{"formula": "LuCuSi", "sg": "P63mc", "case": "+3% biaxial strain in the (0001) plane, other dimensions held", "xc": "LDA", "calculated Eg [eV]": 0.0}
{"formula": "Ti3NbNi2", "sg": "#123", "xc": "HSEsol", "calculated Eg [eV]": 0.0}
{"formula": "NaCaLaBr6", "sg": "#143", "case": "-2.25% (11-20) biaxial strain", "xc": "r2SCAN+SOC", "calculated Eg [eV]": 3.4}
{"formula": "MoOBr2I2", "sg": "#12", "case": "+0.75% (001) biaxial strain", "xc": "HSE06", "calculated Eg [eV]": 0.0}
{"formula": "Cd2ZnSe3", "sg": "Cc", "xc": "vdW-DF2", "calculated Eg [eV]": 0.2, "expt.": "Cd2ZnSe3 (alloy, P63mc): band gap = 1.99 eV (295 K, photoluminescence)"}
{"formula": "AuTlBr4", "sg": "#12", "case": "-0.75% (010) biaxial strain", "xc": "HSE06", "calculated Eg [eV]": 1.4}
{"formula": "Li2TlGaS4", "sg": "I-4", "xc": "LDA", "calculated Eg [eV]": 1.7}
{"formula": "MoNi", "sg": "#123", "case": "using the MoIr cell parameters", "xc": "r2SCAN+SOC", "calculated Eg [eV]": 0.0}